r²SCAN+rVV10 predicts that ordered FrIn₀.₅Ga₀.₅Cl₃ in Fm-3m, No. 225 has a volume of 30.8 Å³/atom.
r²SCAN+rVV10 predicts that Tl2HfI2Cl4 in C2/m has a volume of 31.4 Å³/atom.
r²SCAN+rVV10 gives SrSn₂S₄ in Pnma, No. 62 a volume of 29.2 Å³/atom.
r²SCAN+U gives CaMg₁₄FeO₁₆ in Pmmm, No. 47 a volume of 9.7 Å³/atom.
r2SCAN predicts that Ca5Hg3 in I4/mcm has a volume of 30.7 Å³/atom. In the lab, it shows a volume of 30.81 Å³/atom (diffraction).
r2SCAN predicts that Hf₄NiSi in I422, No. 97 has a volume of 18.2 Å³/atom.
r2SCAN predicts that Nb5Bi4 in I4/m has a volume of 22.9 Å³/atom.
r2SCAN predicts that HfNiPt₆ in P4/mmm, No. 123 has a volume of 15.3 Å³/atom.
r2SCAN gives CdZnO2 in P3m1 a volume of 12.8 Å³/atom.
r2SCAN gives ordered Ti₂Ga₂.₅Al₀.₅ in P4/m, No. 83 a volume of 15.6 Å³/atom.
r2SCAN gives Mg₃Rh₂Pt in P4/mmm, No. 123 a volume of 14.9 Å³/atom.
r²SCAN+rVV10 predicts that CsBaPSe₄ in P2₁/m, No. 11 has a volume of 32.6 Å³/atom.
r2SCAN gives Hf3Zr3CrBi2 in P-62m a volume of 22.4 Å³/atom.
r²SCAN+U gives Ba₂NpI₈ in C2/m, No. 12 a volume of 51.6 Å³/atom.
r2SCAN gives ScTiCo₂ in P4/mmm, No. 123 a volume of 14.3 Å³/atom.
r²SCAN+U predicts that BaCuPdF₆ in C2, No. 5 has a volume of 16.4 Å³/atom.
r2SCAN predicts that Li₂NiPdH₆ in Fm-3m, No. 225 has a volume of 7.5 Å³/atom.
r²SCAN+rVV10 predicts that Cs₂NbBrCl₆ in P-1, No. 2 has a volume of 33.2 Å³/atom.
r²SCAN+rVV10 gives Cs3AcU2Se6 in C2/m a volume of 35.5 Å³/atom.
r2SCAN predicts that Hf₂Ni₉Ga in P4/mmm, No. 123 has a volume of 12.1 Å³/atom.
r2SCAN predicts that CaLa₂YRh in P4/mmm, No. 123 has a volume of 35.8 Å³/atom.
r²SCAN+rVV10 predicts that CmSb₃S₆ in P2₁/m, No. 11 has a volume of 24.8 Å³/atom.
r²SCAN+rVV10 predicts that CaGeSe₂ in Pm, No. 6 has a volume of 25.1 Å³/atom.
r2SCAN predicts that TlGeTaS₅ in P-1, No. 2 has a volume of 24.5 Å³/atom.
r²SCAN+U predicts that K₂NaMnO₄ in Fddd, No. 70 has a volume of 15.6 Å³/atom.
r²SCAN+rVV10 gives C₂H₈I₃NSn in Pna2₁, No. 33 a volume of 16.9 Å³/atom. In experiments on C2H8I3NSn (Pna21), the volume is 17.76 Å³/atom (diffraction).
r²SCAN+rVV10 gives C₃Se₂Cl₄ in P2₁/m, No. 11 a volume of 21.1 Å³/atom.
r2SCAN gives Ni2PdPt9 in P4/mmm a volume of 14.6 Å³/atom.
r²SCAN+U+rVV10 gives tungsten oxytrichloride in P4₂/mnm, No. 136 a volume of 22.1 Å³/atom.
r²SCAN+rVV10 gives CsAgUTe₃ in Cmcm, No. 63 a volume of 35.7 Å³/atom.
r2SCAN gives Fe₂Ni in Cmcm, No. 63 a volume of 11.6 Å³/atom.
r2SCAN predicts that HfTiNi in Cmcm, No. 63 has a volume of 16.2 Å³/atom.